DFT results

| formula | symmetry | system | lab value | theory | result |
|---|---|---|---|---|---|
| Ca4Mg3H14 | P-62m | - | - | hybrid DFT (HSE06) | calculated maximum gap around the Fermi energy 4.137 eV; calculated energy gap between occupied and unoccupied states 4.137 eV |
| Rb3NiO2 | P42/mnm | - | - | HISS | calculated maximum gap around the Fermi energy 2.954 eV; calculated energy gap between occupied and unoccupied states 2.954 eV; maximum site-projected spin moment 0.948 μB |
| Pb2CdSnSe4 | R-3m | neutral Pb on the Sn site (Pb_Sn), 32-atom cell | - | hybrid DFT (HSE06) | calculated maximum gap around the Fermi energy 0.654 eV; calculated energy gap between occupied and unoccupied states 0.654 eV |
| chalcopyrite magnesium silicon arsenide | - | - | band gap = 1.83 eV | DFT-LDA | calculated maximum gap around the Fermi energy 1.435 eV; calculated energy gap between occupied and unoccupied states 1.435 eV |
| LiZrPdIn | F-43m | Pb substituting for In, 1 in 8 | - | TASK | calculated maximum gap around the Fermi energy 0.958 eV; calculated energy gap between occupied and unoccupied states 0.000 eV |
| HgO | C2/c | Zn substituting for Hg, 1 in 18 | undoped HgO (Pnma): band gap = 2.2 eV | optB88-vdW | calculated maximum gap around the Fermi energy 1.244 eV; calculated energy gap between occupied and unoccupied states 1.244 eV |
| orthorhombic lanthanum scandate | - | P replacing O (P_O) (4-fold site), 1 in 24 | undoped LaScO3 (Pnma): band gap = 6.0 eV (onset of optical conductivity) | hybrid DFT (HSE06) | calculated maximum gap around the Fermi energy 2.673 eV; calculated energy gap between occupied and unoccupied states 1.576 eV; total spin moment per cell 1 μB; maximum site-projected spin moment 0.460 μB |
| double perovskite MgLa2GeO6 | - | neutral vacancy on the La sublattice (V_La), 30-atom cell | - | B3LYP | calculated maximum gap around the Fermi energy 4.485 eV; total spin moment per cell 3 μB; maximum site-projected spin moment 0.601 μB |